crystal, space group, case, expt., functional, remark, formation energy [eV atom⁻¹]
3R-WS2, R3m, -, "WS2 (hexagonal, P63/mmc): formation enthalpy = -259.4 kJ/mol, or -0.8962 eV/atom (298 K)", PBE+D3(BJ), -, -1.0
Al3 B2 N8 Sc3, Pm, -, -, DFT (PBEsol), -, -1.2
ilmenite MgTiO3, -, -, "formation enthalpy = -1570 kJ/mol (298 K, Kubaschewski's thermochemical tables)", DFT (PBEsol), -, -3.1
Al1 As2 Ga2 In1 Sb2, Pm, -, -, r2SCAN meta-GGA, -, -0.3
1T-PtSSe, -, "2D sheet, 1 monolayer", -, optB88-vdW, -, -0.3
β-LiAsSe2, -, -, -, PET-OMAD-S (machine-learned potential), -, -0.6
Al2 O7 Si2, C2/c, -, "Al2 O7 Si2 (phase not stated): formation enthalpy = -767.5 kcal/mol, or -3.026 eV/atom (298 K)", DFT (PBEsol), -, -3.0
As1 Ga1 In1 Sb1, Pmm2, -, -, DFT (PBE), -, -0.2
InGaTeSe, Ima2, -, -, PET-OMAD-S (machine-learned potential), -, -0.4
InGaAlN3, P21, -, -, PBE+D3, doubtful: it includes the strain energy of another functional's geometry, -0.8
Y6ScGaN8, C2/m, -, -, PET-OMat-S (machine-learned potential), -, -1.5
As1 Cu1 Si1 Zr1, P4/nmm, -, -, optB88-vdW, doubtful: it includes the strain energy of another functional's geometry, -0.5
ordered MnSi0.5Ge0.5, P21, -, -, DFT (PBE), -, -0.3
K2Na2PCl, Pmn21, -, -, r2SCAN meta-GGA, doubtful: it includes the strain energy of another functional's geometry, -0.9
As1 In6 Sb5, P3m1, -, -, DFT-LDA, doubtful: it includes the strain energy of another functional's geometry, -0.1
Ba2 Ca2 Li1 Mg3 Zn4, Pm, -, -, DFT (PBE), -, -0.1